crystal; symmetry; system; theory; result; observed
ordered Ge0.5Si0.5O2 (110) surface; I4_1md, #109; 8.6 Å film; HSE06@PBE; calculated electronic band gap 4.9 eV; -
Ti3Mo5N8; Pmm2; H substituting for N (site 4 of 4), 6.25% H; r²SCAN+rVV10; near-Fermi-level density of states (DOS, window half-width ≈ 0.4 eV) 0.344 states/eV per atom; -
TiCuAl4; Cmmm, #65; Fe incorporated on the Cu sublattice, 1 in 4; PET-OMat-S (machine-learned potential); substitution energy -0.8 eV; -
W3Ag (010) surface; Cmmm, #65; 4.4 Å film; DFT (PBE); work function 4.5 eV; -
tetragonal γ-lithium aluminium oxide (001) surface; -; 6.3 Å film; DFT (PBEsol); calculated electronic band gap 3.8 eV; -
LiSc; P4/mmm, #123; -; DFT (PBEsol); E_form 0.3 eV/atom; -
SnSSe; P3m1, #156; sheet, 2 layers; optB88-vdW; calculated smallest direct gap 1.144 eV; -
Li2PbGeS4; I-42m; (100) surface, 16.2 Å film; PET-OMat-S (machine-learned potential); surface energy per unit area 0.3 J m-2; -
Mg4Cd4S4TeSe3; Imm2, #44; -; DFT (PBEsol); "orientationally averaged effective hole mass (harmonic average) 0.386 m0; energy relative to the composition-weighted average of MgCdSSe and MgCdSTe in their Pmm2 forms 5.497 meV per atom"; -
Zn2SnSiN4; Pc, #7; -; revPBE; orientationally averaged effective hole mass (harmonic average) 0.934 m0; -
WMoGeSi3; Amm2; -; SevenNet-l3i5 (machine-learned potential); average volume per atom 14 Å³/atom; -
In2Ga2SSe3; P3m1; Br substituting for S, 1 in 4; PET-OMat-S+D3(BJ) (machine-learned potential); substitution energy 0.4 eV; -
ferroelectric LiNbO3; R3c; (11-20) surface, 10.3 Å film; DFT (PBEsol); electron affinity 3.9 eV; LiNbO3 (R3c): electron affinity 1.5 eV
aluminium arsenide; -; -; HSE06@PBE; calculated smallest direct gap 2.538 eV; smallest direct gap 3.02 eV (zincblende, 300 K, earlier measurement quoted from literature)
PbGeSi4; P3m1, #156; neutral Si vacancy (site 2 of 4), 24-atom cell; r2SCAN meta-GGA; "avg. 1NN radial relaxation around the defect (+ outward, − inward) -0.591 Å; maximum change in position of a host atom 2.178 Å"; -
W3Ni (111) surface; Pm-3m, #221; 11.2 Å film; optB88-vdW; near-Fermi-level density of states (DOS, window half-width ≈ 0.2 eV) 0.953 states/eV per atom; -